{"compound": "Zn2Cd2S3Se", "space_group": "Amm2", "system": "phosphorus at the sulfur position (site 2 of 2), substitution level 1/12", "method": "r²SCAN", "a-axis length [Å]": 3.983, "b-axis length [Å]": 7.956, "c lattice constant [Å]": 11.67, "mean dopant-site bond length (CN = 4) [Å]": 2.418, "relative change in volume per atom [%]": 0.011}
{"compound": "Nb4N5", "space_group": "I4/m", "method": "r²SCAN", "a-axis length [Å]": 6.883, "c lattice constant [Å]": 4.277, "volumetric mass density [g/cm³]": 7.240, "⟨dNN⟩ [Å]": 2.109, "average nearest-neighbor distance around Nb (CN = 6) [Å]": 2.162, "lab value": "a = 6.873, c = 4.298 Å (diffraction)"}